WC-type niobium mononitride, neutral N interstitial (Nᵢ), -0.5% biaxial (0001) strain, 36-atom supercell, Nb-rich conditions; SevenNet-l3i5 (machine-learned potential); E_form: 5.35 eV
B₂CTe (R3m), As at the Te position (As_Te), with 14.3% arsenic; LDA; near-Fermi-level density of states (DOS, window half-width ≈ 0.4 eV): 0.172 states/eV per atom
AlIn₂P₃ (I-4m2), (100) slab, slab thickness = 8.1 Å; PW91; calculated direct band gap: 1.777 eV
Ti4NbN5 (Immm), (001) surface, 15.2 Å film; PBE; WF: 3.04 eV
TiGeSi, (010)-cut slab, film thickness ~9 Å, plane indexed on the ordered lattice, C replacing the outermost Ge atoms; PBEsol; near-Fermi-level density of states (DOS, window half-width ≈ 0.2 eV): 0.481 states/eV per atom
Li₆O₂ClBr (P4/mmm), Mg at the Li position (Mg_Li) (site 2 of 3), substituted fraction x = 1/18; r²SCAN; c-axis lattice parameter: 7.810 Å; average distance from the dopant site to its 2 nearest neighbors: 1.965 Å; ΔV/V (per-atom volumes): 4.804 %
ZnAgMg₂ (Fm-3m), Cu at the Ag position (Cu_Ag), substituted fraction x = 1/8; PET-OMat-S (machine-learned potential); ΔE_sub: 0.32 eV
vanadium diantimonide (I4/mcm), (101) slab, slab thickness = 8.4 Å; r²SCAN; near-Fermi-level density of states (DOS, window half-width ≈ 0.2 eV): 0.737 states/eV per atom
Hg₃CdSe₂Te₂ (Cmm2); PBE; ΔHf: -0.26 eV per atom
PbSn₂GeSe₄, free-standing 2D crystal; PBE (remark: doubtful); E_vac − E_VBM: 4.37 eV
PtAl, (001) film, about 7 Å thick; r²SCAN; WF: 4.56 eV
β-MoB2 (R-3m), Re substituting for Mo, 12.5% Re; PBEsol; near-Fermi-level density of states (DOS, window half-width ≈ 0.4 eV): 0.271 states/eV per atom
TiSi₃C₄ (P3m1); PBEsol; elastic Debye temperature θD: 797.3 K
NiPdGeSi (Pmm2); PET-OMat-S (machine-learned potential) (remark: without LO-TO splitting); ω_max(Γ): 275 cm^-1
NiPtFe₆ (Fm-3m), Cu at the Ni position (Cu_Ni), substituted fraction x = 1/4; MACE-MPA-0 (machine-learned potential); ΔE_sub: 0.19 eV
TiZrHfN₃ (P3m1), neutral Ti vacancy (V_Ti), 24-atom host supercell, chemical potentials taken from the elemental phases; PET-OMat-S (machine-learned potential); E_form: 2.87 eV
MoSi3C4 (Cm); GFN1-xTB (tight binding); near-Fermi-level density of states (DOS, window half-width ≈ 0.4 eV): 0.273 states/eV per atom
zinc(II) oxide (F-43m); AM05; calculated Eg: 0.69 eV; vs lab value: band gap = 3.27 eV (zinc blende)
Sb₄SSeTe₄ (P1), neutral Se interstitial (Seᵢ), calculated in a cell of 30 atoms; PBE+D3(BJ); largest host-atom relaxation distance: 1.359 Å
SbBr3 (C2/m); PBE+D3(BJ); V/N: 34.0 A^3/atom; vs lab value: SbBr3 (P212121): volume = 34.39 Å³/atom (diffraction)
ZrHf₃Se₅S₃, free-standing 2D crystal; r²SCAN; average nearest-neighbour interatomic distance: 2.596 Å; thickness t measured between outermost atomic centres: 3.211 Å; unit cell dimension a: 3.729 Å; b: 12.91 Å; average distance between S and its 3 nearest neighbours: 2.549 Å; average distance between Se and its 3 nearest neighbours: 2.676 Å
CoFeCdSb₂P₆O₂₄ (R3); PBE; V/N: 13.1 A^3/atom
yttrium hexaboride (Pm-3m), (111) slab, slab thickness = 7.0 Å; PBEsol (remark: doubtful: it includes the strain energy of another functional's geometry); surface energy per unit area: 1.59 J/m2
Pt₃Pd₃Si₂Ge (Pm); PBEsol; ΔHf: -0.68 eV per atom